First-principles data

Formula & Space group & Case & observed & Method & Volume [A^3/atom] \\
\hline
Pt4Ni6LiAu & I4/mmm, No. 139 & - & - & MACE-MPA-0 (machine-learned potential) & 13.4 \\
Au & Fm-3m & - & volume = 16.88 Å³/atom (293 K, diffraction) & SevenNet-0 (machine-learned potential) & 18.1 \\
LaPdNiZn & R3m, No. 160 & - & - & PET-OMat-S (machine-learned potential) & 19.6 \\
CdSe & Fm-3m & - & CdSe (P63mc): volume = 28.05 Å³/atom (diffraction) & mBEEF & 23.3 \\
Ti3Ni2In & P4/mmm, No. 123 & - & - & DFT (PBEsol) & 14.9 \\
BaSrIrNiO6 & F-43m, No. 216 & - & - & DFT (PBEsol) & 12.2 \\
Cu2ScAlSe4 & I-42m, No. 121 & +1% (001) biaxial strain & - & r2SCAN meta-GGA & 23.0 \\
VTi2SiC4 & P3m1, No. 156 & - & - & GFN1-xTB (tight binding) & 11.2 \\
W3Ti & Pmm2, No. 25 & - & - & r2SCAN meta-GGA & 16.1 \\
ordered In0.25Al0.75Sb & P3m1, No. 156 & - & - & HSE06 hybrid DFT & 30.7 \\
LiMgSeCl & R3m, No. 160 & - & - & PET-OMAD-S (machine-learned potential) & 24.0 \\
In3GaAs4 & Pmm2 & - & - & SOGGA & 26.5 \\